Calculated properties

## Ga2 Mg1 Mn2 Si1 in P4mm
r2SCAN+rVV10 results
V/N: 15.8 Å³/atom

## Ba1 Cd1 O1 Te1 in P63mc
HSEsol results
V/N: 27.3 Å³/atom

## Mn1 O6 Ta2 in P42/mnm
PBE+U results
V/N: 12.2 Å³/atom
measured: Mn1 O6 Ta2 (Pbcn): volume 11.71 Å³/atom (diffraction)

## Lu6NiIn2 in Immm
DFT (r2SCAN) results
V/N: 25.4 Å³/atom

## ScHfTi2N5 in Cm
DFT (r2SCAN) results
V/N: 11.6 Å³/atom

## Cl3 Lu1 in R-3c
r2SCAN+rVV10 results
V/N: 26.1 Å³/atom

## Ca2 O6 Sb1 Y1 in C2/m
r2SCANh results
V/N: 13.2 Å³/atom

## CsBa2Cl5 in I4/mcm
r2SCAN+rVV10 results
V/N: 32.2 Å³/atom

## Lu2 S4 Sn1 in Fd-3m
DFT (r2SCAN) results
V/N: 26.2 Å³/atom

## Li2BeO2 in P3221
DFT (r2SCAN) results
V/N: 7.6 Å³/atom

## B1 K1 Mn1 O3 in P213
r2SCAN+U results
V/N: 14.4 Å³/atom

## C1 Ca2 Cl2 N2 in C2/m
DFT (r2SCAN) results
V/N: 18.3 Å³/atom

## LiLuO2 in R-3m
DFT (r2SCAN) results
V/N: 11.5 Å³/atom

## Hg1 Na2 S4 Sn1 in I-42m
DFT (r2SCAN) results
V/N: 26.9 Å³/atom

## S7 Te2 in C2
r2SCAN+rVV10 results
V/N: 26.9 Å³/atom

## Be6Nb2VN9 in P1
DFT (r2SCAN) results
V/N: 9.4 Å³/atom

## LuRh2In in Fm-3m
DFT (r2SCAN) results
V/N: 17.4 Å³/atom

## Ba1 O6 Ta2 in P4/mmm
DFT (r2SCAN) results
V/N: 14.1 Å³/atom

## Eu1 K1 O6 Ta2 in Fm-3m
DFT (r2SCAN) results
V/N: 12.9 Å³/atom

## Cu2InAlS4 in I-4
DFT (r2SCAN) results
V/N: 19.7 Å³/atom

## Rh12 Te5 in I4/m
DFT (r2SCAN) results
V/N: 16.4 Å³/atom

## C5 Ta4 U1 in R-3m
DFT (r2SCAN) results
V/N: 11.8 Å³/atom

## LuYBi2 in R-3m
DFT (PBE) results
V/N: 31.0 Å³/atom

## Bi1 Cs1 In1 Sb1 in C2/m
r2SCAN+rVV10 results
V/N: 40.9 Å³/atom